Calculated properties

compound; space group; system; measured; theory; remark; result
Ge3SiC2; P3m1; at 3 GPa; -; GFN1-xTB (tight binding); -; near-Fermi-level density of states (DOS, window half-width ≈ 0.2 eV) 0.407 states/eV per atom
ordered Mg0.5Zn0.5Ga2O4; F-43m; under biaxial strain of +2.4% in the (110) plane; unstrained Mg0.5Zn0.5Ga2O4 (alloy, spinel, Fd-3m): optical gap = 4.75 eV (single crystal, pseudo-direct, optical absorption); HSE06@PBE; -; computed band gap 3.9 eV
ordered CdSe0.5Te0.5; P-4m2; -; -; PBEsol0; -; computed minimum vertical band gap 1.974 eV
D022 VPd3; -; -; -; PBE; not the ground state; "Drude plasma energy ħω_p along the c axis 3.517 eV; ρ0λ averaged over transport directions 11.10 10⁻¹⁶ Ω m²; in-plane ρ0 × λ (⊥ c) 9.487 10⁻¹⁶ Ω m²; c-axis resistivity–mean free path product 16.81 10⁻¹⁶ Ω m²"
CaMn2F8; I422; -; -; r2SCAN; -; largest local spin magnetic moment μ_spin 3.750 μ_B
Sn5Ge7; C2; -; -; MACE-MPA-0 (machine-learned potential); -; ΔEf 0.2 eV per atom
In2AlN2Sb; P3m1; -; -; HSE06+D3(BJ); -; computed band gap 0.0 eV
Mg3ZnS4; Pm-3m; -0.75% biaxial strain in the (001) plane; -; PBEsol; -; "calculated density 3.296 g/cm³; ⟨dNN⟩ 2.550 Å; minimum first-shell coordination distance d_min of Mg 2.550 Å; longest Mg bond length in the first coordination shell 2.581 Å; relative change in the (001) interplanar spacing 0.446 %"
Li8Cu3Co2O10; Cm; -; -; PBE+U; -; ΔEf -1.7 eV per atom
HfSnS2Se2; P3m1; at 1 GPa; -; PBE+D3(BJ); -; computed minimum vertical band gap 1.297 eV
TaSnS8; P422; -; -; PET-OMat-S (machine-learned potential); without LO-TO splitting; top zone-centre optical mode 407 cm^-1
MgO; Fm-3m; -; volume = 9.33 Å³/atom (298 K, diffraction); optB88-vdW; -; average volume per atom 10 Å^3/atom